Calculated properties

We ran PET-OMat-S (machine-learned potential) on In5P2AsNSb in Cm and found that its mean atomic volume is 26.2 Å³ per atom. We ran OFR2 on orthorhombic SrLaPd₆Au₄ in Immm and found that its mean atomic volume is 19.1 Å³ per atom. When hexagonal BaNi₃Ag₂ in P6/mmm is calculated with MACE-MPA-0 (machine-learned potential), the mean atomic volume is 18.6 Å³ per atom. We ran PET-OMat-S (machine-learned potential) on monoclinic CrBiO₄ in C2/c and found that its mean atomic volume is 13.1 Å³ per atom. When Mo2SSeTe2 in R3m (-2.4% biaxial strain in the (0001) plane) is calculated with r2SCAN+rVV10, the mean atomic volume is 21.4 Å³ per atom. When MgSiPAs in Cc is calculated with DFT-r2SCAN, the mean atomic volume is 22.1 Å³ per atom. When trigonal ZnHfN₂ in P3m1 is calculated with DFT-PBEsol, the mean atomic volume is 11.9 Å³ per atom. When monoclinic Pt₄AlGe₃ in Pm is calculated with DFT-HSE06, the mean atomic volume is 16.0 Å³ per atom. When orthorhombic CuAlSSe in I2₁2₁2₁ is calculated with Hartree-Fock, the mean atomic volume is 22.9 Å³ per atom. We ran PET-OMAD-S+D3(BJ) (machine-learned potential) on tetragonal CaGa₂Se₄ (calcium selenogallate) in P-42m and found that its mean atomic volume is 27.1 Å³ per atom. In the lab, CaGa2Se4 (Fddd) shows a volume of 25.00 Å³/atom (diffraction). When Ta2Zr2VN5 in P-6m2 is calculated with DFT-PBEsol, the mean atomic volume is 10.7 Å³ per atom. We ran DFT-r2SCAN on trigonal InGaAlN₃ in P3m1 (under an applied pressure of 5 GPa) and found that its mean atomic volume is 12.1 Å³ per atom. We ran r2SCAN+rVV10 on monoclinic SnGeSeTe in P2₁/m (+2% uniaxial strain parallel to [010]) and found that its mean atomic volume is 28.3 Å³ per atom. When tetragonal NiCu₂Zn in P4/mmm is calculated with DFT-PBEsol, the mean atomic volume is 11.4 Å³ per atom. In the lab, NiCu2Zn (P4/mmm) shows a volume of 12.01 Å³/atom (diffraction). We ran HISS on tetragonal Sr₃CaRh₄Sn₄ in I4mm and found that its mean atomic volume is 25.1 Å³ per atom. When orthorhombic Li₂NiO₂ in Immm is calculated with DFT-PBEsol, the mean atomic volume is 9.2 Å³ per atom. Measurements on it find a volume of 9.39 Å³/atom (diffraction).